GGA-PBE gives the (10-10) surface of wurtzite HgTe in P63mc (8.0 Å film) an electron affinity of 4.27 eV. Measurements on HgTe (F-43m) find an electron affinity of 5.5 eV. HSE06@PBE gives the (110) surface of 3C-SiC in F-43m (13.9 Å film, hydrogen-capped) an electron affinity of 3.03 eV. HSE06@PBE gives the (100) surface of R-Nb2O5 in C2/m (19.4 Å film) an electron affinity of 3.68 eV. Experiment gives Nb2O5 (phase not stated) an electron affinity of 4.25 eV (from conduction band minimum versus vacuum). GGA-PBEsol gives the (11-20) surface of B2AsSb in R3m (8.9 Å film) an electron affinity of 4.70 eV. PBE+D3 predicts that the (010) face of HKS in #11 (film 9.7 angstroms in thickness) has an electron affinity of 1.75 eV. DFT-LDA gives a two-dimensional (2D) nanosheet of 2H-Te2W in #194 (3-layer) an electron affinity of 3.97 eV. DFT-LDA predicts that a sheet of ZrSe3 in P21/m (1 layer) has an electron affinity of 5.32 eV. GGA-PBE predicts that a two-dimensional (2D) nanosheet of BiSbSeTe2 (remark: doubtful) has an electron affinity of 4.84 eV. HSE06@PBE predicts that a sheet of SnSSe in C2/m (1 layer) has an electron affinity of 4.99 eV. r²SCAN gives the (001) surface of rutile CrO2 in P42/mnm (5.8 Å film) an electron affinity of 5.71 eV. GGA-PBEsol gives the (11-20) face of rhombohedral GaLaO3 in #167 (film 8.3 angstroms in thickness) an electron affinity of 3.49 eV. GGA-PBEsol predicts that the (110) face of diamond cubic Si in #227 (7.7 Å slab, dangling bonds saturated with H) has an electron affinity of 3.63 eV. RPBE gives the (11-20) face of ordered In0.5Ga0.5Sb in #156 (film 6.7 angstroms in thickness) an electron affinity of 4.25 eV. GGA-PBE gives the (001) face of CsGaS2-mC16 in #15 (film 16.6 angstroms in thickness) an electron affinity of 2.58 eV. GGA-PBEsol predicts that the (010) surface of K4HfCS6 in Imm2 (5.7 Å film) has an electron affinity of 2.16 eV. r²SCAN gives the (110) face of chalcopyrite AgGaS2 in #122 (film 12.0 angstroms in thickness) an electron affinity of 4.16 eV. RPBE predicts that the (010) face of BiISe in #62 (film 4.2 angstroms in thickness) has an electron affinity of 4.05 eV. Experimentally, BiISe (Pnma) has an electron affinity of 4.1 eV (film, UPS ionisation energy minus the measured optical gap). GGA-PBEsol predicts that the (11-20) face of ordered Mg0.5Zn0.5O in #156 (film 8.2 angstroms in thickness) has an electron affinity of 3.65 eV. PBE+D3 gives a two-dimensional (2D) nanosheet of ordered In0.5Ga0.5S in #160 (1 ML) (remark: doubtful) an electron affinity of 4.30 eV. GGA-PBE gives the (010) face of CuGaSSe in #9 (film 15.4 angstroms in thickness) an electron affinity of 4.19 eV. HSE06@PBE gives the (010) face of MgO3Zn2 in #44 (film 9.7 angstroms in thickness) an electron affinity of 4.17 eV. HSE06@PBE gives the (010) face of C3Cd2MgN6 in #12 (film 5.2 angstroms in thickness) an electron affinity of 2.41 eV. GGA-PBEsol gives the (11-20) face of AlIn2NP2 in #156 (film 5.8 angstroms in thickness) an electron affinity of 4.52 eV. r²SCAN gives the (100) face of Bi2O2Se in #139 (film 7.7 angstroms in thickness) an electron affinity of 3.27 eV. GGA-PBEsol predicts that a sheet of ZrPt3SeS7 (remark: doubtful) has an electron affinity of 5.30 eV. GGA-PBEsol gives the (11-20) face of InLiS2 in #160 (film 3.8 angstroms in thickness) an electron affinity of 3.42 eV. WC predicts that the (100) face of ordered PbS0.5Se0.5 in #129 (film 8.6 angstroms in thickness) has an electron affinity of 3.33 eV. GGA-PBEsol gives the (11-20) face of GaInMgO4 in #160 (film 5.0 angstroms in thickness) an electron affinity of 4.19 eV. TPSS gives a sheet of Hf2Se3S an electron affinity of 5.07 eV. HSE predicts that the (110) face of zincblende AlSb (film 19.5 angstroms in thickness) has an electron affinity of 4.02 eV. In the lab, the (110) surface of AlSb (F-43m) shows an electron affinity of 3.65 eV (single crystal, (110) face, photoelectric threshold minus gap). PBE+D3(BJ) gives the (100) face of θ-Al2O3 in #12 (film 11.6 angstroms in thickness) an electron affinity of 2.60 eV. Measurements on Al2O3 (phase not stated) find an electron affinity of 1.92 eV. r²SCAN predicts that the (100) surface of Ga2AlAsSb2 in Imm2 (4.3 Å film) has an electron affinity of 4.04 eV.